| Crystal | Space group | System | Functional | Remark | Result | experimental value |
|---|---|---|---|---|---|---|
| ordered Sc₀.₇₅Al₀.₂₅N (010) surface | C2/m, no. 12 | 4.6 Å thick layer | optB88-vdW | - | valence band maximum below the vacuum level 3.52 eV | - |
| CdPb₃Te₄ (100) surface | C2/m, no. 12 | 7.3 Å thick layer | DFT (PBEsol) | - | avg. NN distance rNN 3.007 Å; slab thickness d between the centres of the outermost atoms 6.342 Å; shortest interatomic distance d_min 2.942 Å | - |
| ScInN2 | P4/mmm | C substituting for N (next to 2 In and 4 Sc), 1 in 16 | HSE06 hybrid DFT | doubtful | net spin magnetic moment per cell 0.498 Bohr magnetons; highest spin moment of any atom 0.171 Bohr magnetons | - |
| stage-2 LiC₁₂ | - | - | PBE+D3(BJ) | - | average DOS within approximately ±0.4 eV of the Fermi level 0.129 states/eV per atom | - |
| ordered MgS₀.₂₅Se₀.₇₅ (112̄0) surface | P6̄m2, no. 187 | 11.1 Å thick layer | HSE06@PBE | - | calculated minimum vertical band gap 3.093 eV | - |
| Ti₃C₂Si | P6₃/mmc, no. 194 | neutral carbon vacancy defect (Vac_C), 48-site supercell, all Δμ = 0 relative to the elemental phases | DFT (PBEsol) | - | ΔEf 2.32 eV | - |
| AlP | - | (110)-oriented slab, ~8 Å thick, outermost P replaced by N | HSE06 hybrid DFT | - | electron affinity (EA) 4.11 eV | - |
| B₄Sb₃P | P4̄3m, no. 215 | - | TASK | - | calculated energy gap 1.08 eV | - |
| Zr₃CN₂ | P3̄m1, no. 164 | substitutional tantalum on the zirconium site (Ta_Zr) (next to 6 N), 1-in-12 replacement | DFT (PBEsol) | - | average DOS within approximately ±0.4 eV of the Fermi level 0.299 states/eV per atom | - |
| ZnO (101̄0) surface | - | 11.4 Å thick layer | RPBE | - | electron affinity (EA) 4.64 eV | electron affinity = 4.6 eV ((10-10) face) |
| InAs | - | (110) film, about 11 Å thick | SCAN | - | electron affinity (EA) 4.16 eV | - |
| CdHgScNa | P4mm, no. 99 | - | DFT-LDA | - | average DOS within approximately ±0.2 eV of the Fermi level 0.761 states/eV per atom; mean magnitude of the group velocity on the Fermi surface 3.785 10⁵ m/s | - |
| Sn2GeSiO8 | Imm2 | Bi substituting for Sn (site 2 of 2), 16.7% Bi | DFT (PBE) | doubtful | net spin magnetic moment per cell 0.105 Bohr magnetons; highest spin moment of any atom 0.023 Bohr magnetons | - |
| TaSi₂ | - | (0001)-oriented slab, around 9 Å in thickness | DFT (PBE) | - | calculated energy gap 0.00 eV | - |
| InSbSe3 | C2/m | sheet, 2 layers | r2SCAN+D3(BJ) | - | cleaving energy 0.33 J m⁻² | - |
| InAgS₂ (112̄0) surface | R3̄m, no. 166 | 5.7 Å thick layer | PET-OMat-S (machine-learned potential) | - | specific surface energy 0.59 J m⁻² | - |